Q: What does r2SCAN0 give for trigonal Zn₃PbS₃Te (space group P3m1) (same cell size and shape as HgZn₃S₃Te)?
A: The calculated band gap is 2.13 eV.

Q: What does HSE give for Ta2W2Nb (space group C2/m)?
A: The calculated band gap is 0.00 eV.

Task: estimate the DD-PBE0 result for Bi2H2ClI3 (space group P3m1).
Answer: calculated band gap 1.55 eV

Q: What does GW (G0W0 from HSE06) give for orthorhombic PbAsO₂I (space group Cmcm)?
A: The calculated band gap is 3.17 eV.

Q: What does DFT-LDA give for Hf3TaN4 (space group Pmm2)?
A: The calculated band gap is 0.00 eV.

Q: What does BEEF-vdW give for cubic In₂Ag (space group Fm-3m) (same cell size and shape as CuIn₂)?
A: The calculated band gap is 0.00 eV.
Experiment gives unstrained In2Ag (C16, I4/mcm) a band gap of 0 eV (a metal, no gap).

Q: What does rSCAN give for cubic Pt₃Hf (space group Pm-3m) (same cell size and shape as VPt₃)?
A: The calculated band gap is 0.00 eV.

Task: estimate the HSE result for cubic ordered Hf₀.₇₅Zr₀.₂₅C (space group Pm-3m).
Answer: calculated band gap 0.00 eV

Q: What does ωB97X give for Cu2GaAlSe4 (space group I-4) (on the lattice of Cu2GaAlS4)?
A: The calculated band gap is 7.07 eV.
Measurements on unstrained CuAl0.5Ga0.5Se2 (alloy) find a band gap of 2.21 eV (single crystal, 10 K, from A exciton series, wavelength-modulated reflectivity).

Q: What does BEEF-vdW give for triclinic SnGe₇Si₄ (space group P1) (under biaxial strain of -1.6% in the (001) plane)?
A: The calculated band gap is 0.43 eV.

Q: What does DD-RSH-CAM give for B1 quicklime (under biaxial strain of -1.6% in the (111) plane)?
A: The calculated band gap is 7.13 eV.
When unstrained CaO (Fm-3m) is measured, the band gap is 7.03 eV.

Task: estimate the HSE result for tetragonal Al₂SSe₂ (space group I4₁md).
Answer: calculated band gap 3.60 eV

Task: estimate the HSE result for RbLi7O4 (space group P-43m).
Answer: calculated band gap 5.02 eV

Task: estimate the HSE result for tetragonal LaTeCl (space group P4/nmm).
Answer: calculated band gap 1.19 eV

Task: estimate the rVV10 result for β-vanadium(V) oxide (space group P2₁/m) (under biaxial strain of +2.4% in the (001) plane, other dimensions fixed).
Answer: calculated band gap 1.34 eV
When unstrained V2O5 (orthorhombic layered (Pmmn)) is measured, the optical gap is 2.3 eV (single crystal, 300 K, transmission EELS).

Q: What does HSE give for monoclinic ordered PtSn₀.₅Si₀.₅S (space group P2₁)?
A: The calculated band gap is 1.22 eV.

Q: What does GGA-PBEsol give for cubic KNbF₆ (potassium hexafluoroniobate) (space group Fm-3m)?
A: The calculated band gap is 5.71 eV.

Q: What does HSEsol give for tetragonal BiCs₂OF₅ (space group I4mm) (same cell size and shape as Cs₂SbOF₅)?
A: The calculated band gap is 3.55 eV.

Q: What does optB86b-vdW give for tetragonal ordered In₀.₄Ga₀.₂Al₀.₄N (space group I-4m2)?
A: The calculated band gap is 1.05 eV.

Q: What does GGA-PBEsol give for rhombohedral ordered MgGa₁.₅Al₀.₅O₄ (space group R3m) (under biaxial strain of -2.25% in the (0001) plane)?
A: The calculated band gap is 3.30 eV.

Q: What does HSE give for SrCaPd2Zn (space group Imm2)?
A: The calculated band gap is 0.00 eV.

Task: estimate the HSE result for CrB-type tantalum monoboride (+1.5% axial strain along [001] at fixed cross-section).
Answer: calculated band gap 0.00 eV
Experimentally, unstrained TaB (Cmcm) has a band gap of 0 eV (a metal, no gap).

Q: What does HSE give for cubic AgBC₄N₄ (silver tetracyanoborate) (space group P-43m)?
A: The calculated band gap is 5.98 eV.

Q: What does DD-PBE0 give for BaAsO3 (space group Fm-3m)?
A: The calculated band gap is 1.45 eV.